First-principles data

compound  symmetry  case  functional  remark  result  experimental value
beta-CoAl  -  +1.5% biaxial strain in the (111) plane  DFT (PBEsol)  -  (ρλ)_ab 16.85 10⁻¹⁶ Ω m²; ρλ product along [001] 16.94 10⁻¹⁶ Ω m²; ΔE vs. the undeformed cell 6.892 meV/atom; mean in-plane normal stress in the tension-positive convention 6.332 GPa  -
cubic perovskite ScRh3B  -  -  DFT (PBEsol)  -  cell volume per atom 13.5 Å^3/atom  volume 13.56 Å³/atom (diffraction)
WMoGe  R3m  -  DFT (r2SCAN)  without LO-TO splitting  maximum zone-center phonon frequency (no LO-TO splitting) 240 1/cm  -
TiTaW2  P4mm  -  DFT (r2SCAN)  -  formation energy from the elements 0.00 eV per atom  -